Computed values

Task: estimate the r2SCAN meta-GGA result for Bi₃InSeTe₅ [Cm].
Answer: ρ 7.030 g/cm³, average nearest-neighbor distance 2.973 Å, lattice parameter along the a axis 21.25 Å, lattice constant b 4.341 Å, c-axis lattice parameter 7.530 Å and interaxial angle β in the conventional cell 97.24 deg

Task: estimate the DFT (PBEsol) result for MoVC₂ [P3̄m1].
Answer: ρ 7.308 g/cm³, average nearest-neighbor distance 2.125 Å, lattice parameter along the a axis 2.867 Å, c-axis lattice parameter 5.454 Å and mean bond length between the V site and its 6 nearest neighbours 2.105 Å

Task: estimate the DFT (PBE) result for HfSiC₂ [P3m1].
Answer: ρ 7.163 g/cm³, average nearest-neighbor distance 1.989 Å, lattice parameter along the a axis 3.341 Å, c-axis lattice parameter 11.06 Å and mean bond length between the Hf site and its 4 nearest neighbours 2.136 Å

Task: estimate the DFT (PBEsol) result for D022 TiAl₃.
Answer: ρ 3.433 g/cm³, average nearest-neighbor distance 2.699 Å, lattice parameter along the a axis 3.816 Å, c-axis lattice parameter 8.558 Å and mean bond length between the Ti site and its 12 nearest neighbours 2.811 Å
When it is measured, the density is 3.37 g/cm³ (tetragonal) and a = 3.846, c = 8.607 Å.

Q: What does r2SCAN meta-GGA give for Cu2AgSn [Fm-3m] (+1.5% biaxial strain in the (001) plane)?
A: The ρ is 9.348 g/cm³, the average nearest-neighbor distance is 2.734 Å, the distance from silver to the closest atom in its first coordination shell is 2.734 Å, the longest center-to-vertex distance in the Ag coordination polyhedron is 2.734 Å and the strain along the (001) plane normal is -2.648 %.

Q: What does DFT (PBE) give for Sr₃Ti₂NbO₉ [P4/mmm]?
A: The ρ is 5.210 g/cm³, the average nearest-neighbor distance is 2.134 Å, the lattice parameter along the a axis is 3.985 Å, the c-axis lattice parameter is 11.95 Å and the mean bond length between the Nb site and its 6 nearest neighbours is 1.996 Å.

Task: estimate the DFT (PBEsol) result for Al3Mo2 [Fmmm].
Answer: ρ 5.827 g/cm³, average nearest-neighbor distance 2.664 Å, lattice parameter along the a axis 3.218 Å, lattice constant b 4.430 Å, c-axis lattice parameter 21.82 Å and mean bond length between the Al site and its 8 nearest neighbours 2.738 Å

Q: What does DFT (PBEsol) give for Ca₆As₂Cl₃Br₃ [P4̄m2]?
A: The ρ is 3.170 g/cm³, the average nearest-neighbor distance is 2.851 Å, the lattice parameter along the a axis is 5.780 Å and the c-axis lattice parameter is 11.54 Å.

Task: estimate the DFT (PBEsol) result for CoPt [P6₃/mmc].
Answer: ρ 16.13 g/cm³, average nearest-neighbor distance 2.614 Å, lattice parameter along the a axis 2.676 Å, c-axis lattice parameter 8.434 Å and mean bond length between the Pt site and its 12 nearest neighbours 2.645 Å
When CoPt (P4/mmm) is measured, the density is 15.5 g/cm³ (permanent magnet grade).

Task: estimate the DFT (PBE) result for PbSi₂CGe₂ [P3m1].
Answer: ρ 5.424 g/cm³, average nearest-neighbor distance 2.259 Å, lattice parameter along the a axis 3.648 Å, c-axis lattice parameter 22.35 Å and average distance from the Pb site to its first coordination shell 2.281 Å

Q: What does DFT (PBEsol) give for Hg₅S₂Se₂Te [Imm2]?
A: The ρ is 7.873 g/cm³, the average nearest-neighbor distance is 2.606 Å, the lattice parameter along the a axis is 4.320 Å, the lattice constant b is 21.64 Å, the c-axis lattice parameter is 6.104 Å and the mean bond length between the Hg site and its 4 nearest neighbours is 2.651 Å.

Q: What does DFT (PBEsol) give for VNbO₄ [Cmmm] (spins alternating (010) planes)?
A: The ρ is 5.339 g/cm³ and the average nearest-neighbor distance is 1.972 Å.

Task: estimate the DFT-LDA result for Mg₂LaCu₉ [P6₃/mmc].
Answer: ρ 7.510 g/cm³, average nearest-neighbor distance 2.522 Å, lattice parameter along the a axis 4.955 Å, c-axis lattice parameter 15.80 Å and mean bond length between the La site and its 20 nearest neighbours 3.123 Å
Measurements on it find a = 5.073 Å (TbCu9Mg2 type).

Task: estimate the DFT (PBEsol) result for YScIn₂N₄ [R3̄m] (R-3m order with 0% unlike pairs).
Answer: ρ 6.885 g/cm³, average nearest-neighbor distance 2.320 Å, lattice parameter along the a axis 3.314 Å and c-axis lattice parameter 63.81 Å

Q: What does DFT (PBEsol) give for Al3P2As [Imm2]?
A: The ρ is 2.841 g/cm³, the average nearest-neighbor distance is 2.381 Å, the lattice parameter along the a axis is 3.918 Å, the lattice constant b is 11.74 Å, the c-axis lattice parameter is 5.533 Å and the mean bond length between the Al site and its 4 nearest neighbours is 2.398 Å.

Task: estimate the DFT (PBEsol) result for In5Sc3N8 [P-42m].
Answer: ρ 5.678 g/cm³, average nearest-neighbor distance 2.114 Å, lattice parameter along the a axis 4.952 Å and c-axis lattice parameter 9.793 Å

Q: What does DFT (PBE) give for GaAlN₂ [P3m1]?
A: The ρ is 4.624 g/cm³, the average nearest-neighbor distance is 1.925 Å, the lattice parameter along the a axis is 3.173 Å, the c-axis lattice parameter is 10.28 Å and the mean bond length between the N site and its 4 nearest neighbours is 1.938 Å.

Q: What does DFT (PBEsol) give for Pr₂O₂S [P3̄m1]?
A: The ρ is 6.582 g/cm³, the average nearest-neighbor distance is 2.441 Å, the lattice parameter along the a axis is 3.884 Å, the c-axis lattice parameter is 6.680 Å and the mean bond length between the Pr site and its 4 nearest neighbours is 2.330 Å.
Experimentally, it has a density of 6.16 g/cm³ (hexagonal) and a = 3.974, c = 6.825 Å (hexagonal).

Task: estimate the DFT (PBEsol) result for KLaZrBiO₆ [F4̄3m].
Answer: ρ 6.362 g/cm³ and lattice parameter along the a axis 8.432 Å

Task: estimate the DFT (PBEsol) result for CuIO₃ [P6₃].
Answer: ρ 5.639 g/cm³, average nearest-neighbor distance 1.882 Å, lattice parameter along the a axis 5.632 Å and mean bond length between the Cu site and its 6 nearest neighbours 2.345 Å

Q: What does DFT (PBE) give for cubic CaZrO₃?
A: The ρ is 4.208 g/cm³, the average nearest-neighbor distance is 2.239 Å, the lattice parameter along the a axis is 4.136 Å and the mean bond length between the Zr site and its 6 nearest neighbours is 2.068 Å.
When CaZrO3 (Pm-3m) is measured, a = 4.02 Å (diffraction). When CaZrO3 (perovskite type, Pnma) is measured, the density is 4.621 g/cm³ (X-ray cell volume).

Task: estimate the DFT (PBEsol) result for YInAlN₃ [C2/m].
Answer: ρ 6.456 g/cm³, average nearest-neighbor distance 2.198 Å, lattice parameter along the a axis 16.77 Å, lattice constant b 3.251 Å, c-axis lattice parameter 5.437 Å and interaxial angle β in the conventional cell 108.9 deg

Task: estimate the DFT (PBEsol) result for BaBeS₂ [P3m1].
Answer: ρ 3.478 g/cm³, average nearest-neighbor distance 2.329 Å, lattice parameter along the a axis 3.965 Å, c-axis lattice parameter 7.378 Å and average distance from the S site to its first coordination shell 2.288 Å

Q: What does rev-vdW-DF2 give for GeSnO2 [P21/m]?
A: The ρ is 5.658 g/cm³, the average nearest-neighbor distance is 2.047 Å, the lattice parameter along the a axis is 5.805 Å, the lattice constant b is 4.028 Å, the c-axis lattice parameter is 5.919 Å and the interaxial angle β in the conventional cell is 108.7 deg.